W2IrCo (I4/mmm) by HSE12s -> calculated Eg 0.00 eV
MgCd2Nd (Fm-3m) by PBEsol+U (remark: doubtful: the run may have ended in a false, metastable or unconverged electronic or spin state) -> electronic DOS in a window of about ±0.4 eV centered on the Fermi energy 1.411 states/eV per atom, spin polarization P close to the Fermi level 55.34 %, maximum spin magnetic moment on a single atom 3.601 Bohr magnetons
tellurium(VI) oxide (Pnnm) by HSE06+D3(BJ) -> lowest optical-branch frequency at the BZ center (negative for an imaginary mode) 80.65 1/cm
Rb2ZnSnTe4 (I-42m) by LDA (remark: doubtful: it includes the strain energy of another functional's geometry) -> ΔEf -0.58 eV atom⁻¹
In5PAs3Sb (R3m) by PET-OMat-S (machine-learned potential) -> ΔEf -0.19 eV atom⁻¹
D022 TaNi3, (100) plane strained biaxially by -1.2% by EAM (force field) (remark: without LO-TO splitting) -> highest phonon wavenumber at q = 0 (without LO–TO splitting) 300 1/cm
Ca2PdAgP2 (P-6m2) by rVV10 -> calculated Eg 0.00 eV
Ba2In2O5 (Ima2), +1.2% uniaxial strain along [100] by r2SCAN -> lowest optical-branch frequency at the BZ center (negative for an imaginary mode) 79.92 1/cm, mean electronic dielectric constant ε∞ 4.169, n_avg (long-wavelength limit, mean over directions) 2.042
TiW3 (P4/mmm) by HSE06 -> lowest optical-branch frequency at the BZ center (negative for an imaginary mode) 146.2 1/cm
ZrMoSe3Te (P3m1) by r²SCAN+rVV10 (remark: without LO-TO splitting) -> highest phonon wavenumber at q = 0 (without LO–TO splitting) 327 1/cm
CaAuLi (Cm) by r2SCAN -> calculated Eg 0.00 eV; vs observed: CaAuLi (Pnma): band gap = 0 eV (metallic, no gap)
CaNiAlSi2 (I-4m2) by r2SCAN -> lowest optical-branch frequency at the BZ center (negative for an imaginary mode) 114.4 1/cm
TaNbMo2C3 (R3m) by PBEsol -> electronic DOS in a window of about ±0.2 eV centered on the Fermi energy 0.461 states/eV per atom, G_Hill 137.7 GPa, VRH Young's modulus 356.8 GPa, elastic stiffness constant C11 503.7 GPa, elastic stiffness constant C12 149.4 GPa, elastic stiffness constant C13 207.3 GPa
Li6NCl3 (P-3m1) by PBEsol -> n_avg (long-wavelength limit, mean over directions) 1.887, ne − no -0.024
Rh3PtAl4 (Pmmm), pressure: 3 GPa by HSE06 -> cell volume per atom 13.2 A^3/atom
ScRh2NiB (P4/mmm) by LDA -> ΔEf -0.72 eV atom⁻¹
BaCd2AuZn (I4mm), cell parameters taken from BaMg2AuZn by r2SCAN -> ρλ along the c-axis 15.51 10⁻¹⁶ Ω m²
TaNb3Mo4 (Pmmm) by LDA (VWN) -> electronic DOS in a window of about ±0.2 eV centered on the Fermi energy 0.611 states/eV per atom
CsErS2 (R-3m), (0001) plane strained biaxially by -2.4% by PET-OMat-S (machine-learned potential) -> strain energy 9.769 meV per atom, average in-plane normal stress (+ tensile, − compressive) -2.361 GPa
TaMoCo6 (P-6m2), cell parameters taken from TaMoRh6 by HSE06 -> magnetization M 1.54 Bohr magnetons per atom
hexagonal Sb2Te by HSE06+D3(BJ) -> cell volume per atom 29.6 A^3/atom
Mg3ZnSTe3 (R3m) by PET-OMAD-S (machine-learned potential) -> compression modulus 42 GPa
Zn3V2O8 (P-1) by PBE0 -> calculated Eg 5.04 eV; vs observed: Zn3V2O8 (Cmce): band gap = 2.96 eV (powder, UV-vis absorption edge with integrating sphere)
In7PAs6 (R3m), -1% uniaxial strain along [11-20] by r2SCAN -> strain energy 0.711 meV per atom, uniaxial tensile stress (negative in compression) -0.815 GPa